formula, space group, system, expt., method, remark, result
FeIr3, No. 123, -, -, LDA, -, average DOS within approximately ±0.4 eV of the Fermi level 1.153 states/eV per atom; largest single-site spin moment (m_max) 1.574 Bohr magnetons
NbMo11Al4, No. 121, "neutral Nb antisite on the Mo site (site 3 of 3), calculated in a cell of 32 atoms", -, vdW-DF3-opt1, "doubtful: the average over energy may be far from the value at the Fermi level itself, and can even change the other way", average DOS within approximately ±0.4 eV of the Fermi level 0.430 states/eV per atom
SrTi2Nb2O6, P4/mmm, "neutral Ti-on-Nb antisite, 44-atom cell, from the pure elements", -, PET-OMat-S (machine-learned potential), -, energy of formation -1.06 eV
Sc5AsSe4, Immm, "neutral As-on-Se antisite (site 1 of 2), 30-atom cell, from the pure elements", -, r²SCAN+SOC, doubtful: it includes the strain energy of another functional's geometry, energy of formation 0.19 eV
Ga3N2P, No. 44, "Te at the P position, 1 in every 5 substituted", -, r²SCAN, -, unit-cell parameter a 3.434 Å; cell parameter along the b axis 10.38 Å; lattice constant c 4.823 Å; mean dopant-site bond length (CN = 4) 2.565 Å; ΔV_atom/V_atom 2.948 %
chalcopyrite ZnSiAs2, -, "Hf at the Zn position, dopant: Hf, 25%", -, BEEF-vdW, doubtful: the cell isn't fully relaxed, net μ_spin per cell 0.298 Bohr magnetons; largest single-site spin moment (m_max) 0.129 Bohr magnetons
Ta9Nb2, No. 12, -, -, GGA-PBEsol, -, bulk modulus B 203 GPa
Ga3TeSeS, -, "Al at the Ga position (next to 1 Ga, 1 S and 2 Te) in a sheet, dopant: Al, 16.7%", -, MVS, -, computed largest energy gap near the Fermi level 2.500 eV; computed gap between the highest occupied and lowest unoccupied levels 2.500 eV
TeAsI, P21/m, "sheet, 2 layers", -, GW (G0W0 from r²SCAN), -, computed electronic band gap 1.74 eV
H6Cu3ZnO6Cl2, No. 164, "neutral Zn antisite on the Cu site, 36-atom host supercell, chemical potentials taken from the elemental phases", -, r²SCAN, -, energy of formation -1.66 eV
ZnMoO4, No. 13, "As at the Zn position, 1 in every 4 substituted", -, r²SCAN+D3(BJ), "doubtful: differences from other cells or methods may come from unequal k-meshes, smearings or other settings", largest single-site spin moment (m_max) 0.376 Bohr magnetons
Cd4ZnTe5, I-4m2, "neutral Cd vacancy (site 2 of 2), 30-atom cell", -, PBEsol+D3(BJ), "doubtful: the moment doesn't fit the electron count, so bands are partly filled on this k-mesh", net μ_spin per cell 0.616 Bohr magnetons; largest single-site spin moment (m_max) 0.052 Bohr magnetons
Zr2Ni2GeSb, I-42d, "(110) surface, 6.3 Å film", -, r²SCAN, -, surface energy σ 1.64 J/m²
CaAuZnGa2, No. 44, "neutral Au antisite on the Ga site (4-fold site), calculated in a cell of 25 atoms", -, r²SCAN, -, average outward displacement of the defect's nearest neighbors 0.096 Å; maximum host-atom displacement 0.110 Å
W3MoGeSi7, No. 44, "Nb at the W position (next to 1 Ge and 9 Si), 1 in every 9 substituted", -, HSE, -, average DOS within approximately ±0.4 eV of the Fermi level 0.138 states/eV per atom
chalcopyrite CuBS2, -, "Re at the Cu position, dopant: Re, 10%", "CuBS2 (I-42d): optical gap = 3.61 eV (at an unstated temperature, by diffuse reflectance, on a powder)", HSE, -, computed largest energy gap near the Fermi level 1.192 eV; computed gap between the highest occupied and lowest unoccupied levels 1.192 eV; net μ_spin per cell 2 Bohr magnetons
Pb3CdS2Se2, No. 166, -, -, optB86b-vdW, -, computed direct band gap 0.620 eV
Ba3SiO5, No. 140, "Sc at the Ba position (10-fold site), 1 in every 12 substituted", -, r²SCAN+D3(BJ)-ATM, doubtful: it includes the strain energy of another functional's geometry, substitution energy E_sub 1.85 eV
CdI2, No. 164, "free-standing 2D crystal, number of layers: 3", -, HSE06+D3, -, ionization potential 6.99 eV
ZrGe5N8, No. 82, "neutral vacant Ge site (site 1 of 2), 28-atom host supercell, chemical potentials taken from the elemental phases", -, r²SCAN+D3(BJ), doubtful: it includes the strain energy of another functional's geometry, energy of formation 7.83 eV
CoNb3S6, No. 182, "Sb at the Nb position (site 1 of 2), 1 in every 12 substituted", -, GGA-PBEsol, -, substitution energy E_sub 5.14 eV
V4W(10-11) surface, No. 166, 10.6 Å thick layer, -, r²SCAN, -, mean nearest-neighbor separation 2.443 Å; vertical distance between the film's topmost and bottommost nuclei 9.504 Å; minimum distance between any two atoms 2.263 Å
Ta2Nb4C3, No. 8, "neutral vacant Ta site (site 2 of 2), calculated in a cell of 27 atoms", -, HSE, -, average DOS within approximately ±0.4 eV of the Fermi level 0.340 states/eV per atom
WCo2Pt, No. 123, -, -, r²SCAN, -, V/N 12.7 Å³ per atom
Y3Se2, R-3m, "(11-20) surface, 5.8 Å film", -, GGA-PBEsol, -, surface energy σ 1.03 J/m²
SrRuPb2O6, P21/c, "(001) surface, 12.4 Å film", -, HSE, -, work function φ 4.13 eV
Nb4Co4SiGe3, No. 215, -, -, HSEsol, doubtful: it includes the strain energy of another functional's geometry, mixing energy relative to NbCoGe and NbCoSi in the F-43m structure 0.407 meV/atom
Zr3Mn8Al, No. 156, -, -, GGA-PBEsol, -, average DOS within approximately ±0.4 eV of the Fermi level 1.210 states/eV per atom; spin polarization near E_F 2.95 %; largest single-site spin moment (m_max) 0.711 Bohr magnetons
B-Nb2O5, C2/c, "Sc substituting for Nb, 1 in 8", -, r²SCAN+rVV10, -, net μ_spin per cell 2 Bohr magnetons; largest single-site spin moment (m_max) 0.741 Bohr magnetons
VAl4O7, No. 63, "Ta at the vanadium position, 1 in every 4 substituted", -, r²SCAN, doubtful, net μ_spin per cell 6 Bohr magnetons
CrAu2, No. 139, "neutral Au antisite on the Cr site, calculated in a cell of 24 atoms", -, PBEsol+DMFT, -, maximum dynamically screened moment of a d shell in the paramagnetic state 4.413 Bohr magnetons; instantaneous d-shell moment (maximum over sites) 4.486 Bohr magnetons
MoIr2Co, No. 38, "Pt at the Ir position (site 2 of 3), 1 in every 16 substituted", -, LDA, -, average DOS within approximately ±0.4 eV of the Fermi level 0.853 states/eV per atom; spin polarization near E_F 1.52 %; net μ_spin per cell 3.14 Bohr magnetons; largest single-site spin moment (m_max) 0.443 Bohr magnetons